crystal  symmetry  case  functional  remark  calculated VBM–CBM gap [eV]  observed
Au2Al2SSe3  #5  -  DSH  -  3.2  -
Ca2Ni3Au  #166  -  PBEsol+DMFT  -  0.0  -
ordered Cu5Sn0.5Ge0.5  #12  -  HSE06  -  0.0  -
Ti2PdN  #160  -  PBEsol  -  0.0  -
Mg2Zn2SnSiO8  C2/m  -  PBEsol  -  2.5  -
Al2BAs3  #156  +0.5% uniaxial strain along [0001]  MS2  -  1.0  -
GaAlO3  #148  -  B1WC  -  5.7  GaAlO3 (alloy, R-3c): band gap 6.45 eV (film, XPS energy-loss onset)
InAl5N4As2  #146  +0.8% biaxial strain in the (0001) plane  GW (G0W0@r²SCAN)  -  1.9  -
VTi3  #225  -  PBEsol  doubtful  0.0  -
TlMgCuS2  #13  at 1.5 GPa  HSE06  -  2.5  -
GaAl3As3Sb  P3m1  +1.2% biaxial strain in the (0001) plane  HSE06  -  0.8  -
ZrNb2Te6  P-31m  -  HISS  -  0.0  -
AuCuGa2O4  #187  at 16 GPa  HSE06  -  1.6  -
Na2TlInBr4  #10  +3% uniaxial strain along [100]  LDA  -  2.1  -
Cd3HgZn2TeSe5  Cm  -  HSEsol  -  1.1  -
Ga4TeSeS2  #8  +1% biaxial strain in the (100) plane  HSE06+D3(BJ)  -  1.5  -